Calculated properties

At the r²SCAN+rVV10 level, LiBi2AsTe2 (space group P-3m1) shows a bulk modulus B of 43 GPa.

At the DFT (r2SCAN) level, Ru2CaO4 (space group Pnma) shows a bulk modulus B of 200 GPa.

According to DFT-PBEsol, B3 aluminum phosphide has a bulk modulus B of 87 GPa. Measurements on it find a bulk modulus of 95 GPa.

At the DFT (r2SCAN) level, NiCo3U4 (space group R3m) shows a bulk modulus B of 178 GPa.

At the DFT (r2SCAN) level, ThSeS (space group Pnma) shows a bulk modulus B of 99 GPa.

At the DFT (r2SCAN) level, Ir2NiO6 (space group P321) shows a bulk modulus B of 242 GPa.

According to DFT (r2SCAN), Ti4GaN3 (space group P6_3/mmc) has a bulk modulus B of 217 GPa.

At the DFT (r2SCAN) level, TiGeO4 (space group Cmcm) shows a bulk modulus B of 107 GPa.

According to DFT (r2SCAN), calcium titanate-type magnesium aluminate has a bulk modulus B of 218 GPa. In the lab, it shows a bulk modulus of 204 GPa (powder, X-ray diffraction in a helium-loaded diamond anvil cell).

According to DFT (r2SCAN), ZnW3Hf2 (space group R-3m) has a bulk modulus B of 197 GPa.

At the DFT (r2SCAN) level, Cr4Co4Ga3 (space group I4/mmm) shows a bulk modulus B of 159 GPa.

At the DFT (r2SCAN) level, SiB5C (space group C2/m) shows a bulk modulus B of 207 GPa.

At the DFT (r2SCAN) level, Pr2Co2Al (space group Immm) shows a bulk modulus B of 70 GPa.

At the DFT (r2SCAN) level, Al2MgSiO6 (space group R-3) shows a bulk modulus B of 248 GPa.

At the DFT (r2SCAN) level, Tc2SrK2O5F2 (space group P2_1/m) shows a bulk modulus B of 57 GPa.

According to r²SCAN+U, VCa2O4 (space group Cmce) has a bulk modulus B of 156 GPa.